Calculated properties

Calculations on Al3BP3Sb in P3m1 with PET-OMat-S (machine-learned potential) yield a lowest zone-center optical phonon frequency (negative if imaginary) of 57.82 cm-1.
Calculations on lithium nickel vanadate (LiNiVO4) in Cmcm (shear strain of +5.4% between the [010] and [100] directions) with PBE+U yield a maximum atom-resolved spin moment of 1.754 μB.
With r2SCAN meta-GGA, we obtain for Ti3Hf2CN4 in R3m a N(E) within ~0.2 eV of EF of 0.361 states/eV per atom.
Calculations on W2Re2SSe7 in Pm with r²SCAN+D3(BJ) yield a lattice constant a of 5.719 Å, a lattice parameter b of 3.242 Å, a unit-cell edge length c of 12.99 Å, a ρ_calc of 9.137 g/cm3, a ⟨dNN⟩ of 2.472 Å and a β (conventional cell) of 90.24 degrees.
Experiment gives Ti0.5Zr0.5O2 (columbite-type (alpha-PbO2), disordered cations, Pbcn) a bulk modulus of 144 GPa (ceramic, 300 K, high-pressure x-ray diffraction). With rigid-ion Morse (force field), we obtain for ordered Ti0.5Zr0.5O2 in Cmmm (at 5 gigapascals) a bulk modulus B0 of 270 GPa.
Experimentally, In5P3As2 (alloy, F-43m) has a band gap of 0.93 eV (film, 4 K, photoluminescence). Calculations on In5P3As2 in R3m (at 1.5 GPa) with PW91 (remark: doubtful: the gap is so narrow that the bands may be crossed or inverted) yield a calculated smallest direct gap of 0.042 eV.
Calculations on Zr2CN in Pmmn with DFT-LDA yield an energy relative to the Fmmm phase of 1.24 meV atom⁻¹.
With vdW-DF, we obtain for Mo5NbN6 in C2/m (under uniaxial strain of +3% in the [001] direction) a calculated band-gap energy of 0.00 eV.